Computed values

compound, space group, theory, shear modulus [GPa], Young's modulus [GPa], observed
hexagonal HfNiAl, #189, r²SCAN+rVV10, 82, 210, -
monoclinic RuSi15C16, #8, DFT (r2SCAN), 184, 433, -
orthorhombic Sc5Ge2Sb2, #64, r²SCAN+rVV10, 46, 116, -
monoclinic Mn8CoNi9Al18, #12, DFT (r2SCAN), 78, 191, -
orthorhombic BaY2ZnO5, #62, r²SCAN+rVV10, 70, 181, -
Co(C5H3ON4)(N3)·H2O, P21/c, r²SCAN+rVV10, 12, 31, -
monoclinic Hf3CuGa3, #12, DFT (r2SCAN), 77, 195, -
CaHfSb2, R-3m, DFT (r2SCAN), 36, 91, -
CaPbTi2O6, Amm2, r²SCAN+U, 51, 129, -
tetragonal BiSc4Te3, #139, DFT (PBEsol), 33, 86, -
monoclinic TbDyC4, #12, DFT (r2SCAN), 47, 124, -
monoclinic Cu6Sn5, -, DFT (LDA), 47, 123, "shear modulus = 32.68 GPa (293 K, from Young's modulus and Poisson's ratio measured in compression), Young's modulus = 130 GPa (nanoindentation)"